Within GFN1-xTB (tight binding), B₅N₃PAs [Imm2] is found to have a transverse elastic wave velocity in the polycrystal of 7.152 km s⁻¹ and a Debye temperature from elastic constants of 1156 K.

Within DFT (PBEsol), CsBr [R3m] is found to have a transverse elastic wave velocity in the polycrystal of 1.167 km s⁻¹ and a Debye temperature from elastic constants of 108.2 K. In experiments on CsBr (CsCl type, Pm-3m), the transverse speed of sound is 1.413 km/s (single crystal, 286 K, Hill average of single-crystal constants, ultrasonic pulse). In experiments on CsBr (Pm-3m), the Debye temperature is 149 K (from elastic constants, ultrasonic elastic constants at low temperature).

Within PET-OMat-S (machine-learned potential), CrCoNi₃ [Cm] is found to have a transverse elastic wave velocity in the polycrystal of 3.453 km s⁻¹ and a Debye temperature from elastic constants of 516.6 K.

ScTaAu8 [P4/m] was studied in HSE06 hybrid DFT, where its transverse elastic wave velocity in the polycrystal equals 1.625 km s⁻¹ and its Debye temperature from elastic constants equals 210.4 K.

LaLuTa2O8 [C2] was studied in DFT (PBEsol), where its transverse elastic wave velocity in the polycrystal equals 2.780 km s⁻¹ and its Debye temperature from elastic constants equals 397.6 K.

Zn₃CdHg₂Se₄Te₂ [Cm] was studied in MACE-MPA-0 (machine-learned potential), where its transverse elastic wave velocity in the polycrystal equals 1.622 km s⁻¹ and its Debye temperature from elastic constants equals 176.1 K.

Within PET-OMat-S (machine-learned potential), YScSeS [Cm] is found to have a transverse elastic wave velocity in the polycrystal of 3.188 km s⁻¹ and a Debye temperature from elastic constants of 381.7 K.

Within DFT (PBEsol), SrCa3N2F2 [R-3m] is found to have a transverse elastic wave velocity in the polycrystal of 3.571 km s⁻¹ and a Debye temperature from elastic constants of 467.3 K.